Compound	Symmetry	Case	Theory	Volume per atom [Å^3/atom]	expt.
monoclinic Pt₄SSeTe₆	No. 6	-	rev-vdW-DF2	24	-
trigonal CuP₂BiSe₆	No. 163	+0.75% uniaxial strain along [11-20]	PBE+D3(BJ)	24	unstrained CuP2BiSe6 (P-31c): volume 24.57 Å³/atom (293 K, diffraction)
AlB2-type ThAl₂	-	+1.2% uniaxial strain along [0001]	PBEsol	23	unstrained ThAl2 (P6/mmm): volume 23.13 Å³/atom (diffraction)
trigonal CdZnSSe	No. 156	+1% biaxial strain in the (0001) plane	PBE	25	-
triclinic WMoS₃O	No. 1	-	r2SCAN	16	-
trigonal Ti₂W₃CN₄	No. 156	-1% biaxial strain in the (0001) plane	PET-MAD-S 1.6 (machine-learned potential)	10	-
orthorhombic NaNi₃GeSi	No. 44	-	PBE	14	-
tetragonal In₂SbAs	No. 115	-	PBEsol	32	-
monoclinic PtNi₃SiGe₃	No. 6	-	PBEsol	14	-
greenockite (CdS)	-	-	LDA	24	volume 25.12 Å³/atom (diffraction)
trigonal WMo₂S₄Se₂	No. 156	+0.75% uniaxial strain along [1-100]	rev-vdW-DF2	19	-
trigonal RuNi₂Si₆	No. 164	+2.4% biaxial strain in the (0001) plane	PBEsol	14	-
tetragonal Al₅P₂As₃	No. 119	-2% uniaxial strain along [100]	MACE-MPA-0 (machine-learned potential)	22	-
CdZnO2	P3m1	-	PBEsol	14	-
rhombohedral GaAlP₂	No. 160	-	PBE	21	-
cubic PbHfO3	Pm-3m	-	PBEsol	14	PbHfO3 (Pbam): volume 14.12 Å³/atom (diffraction)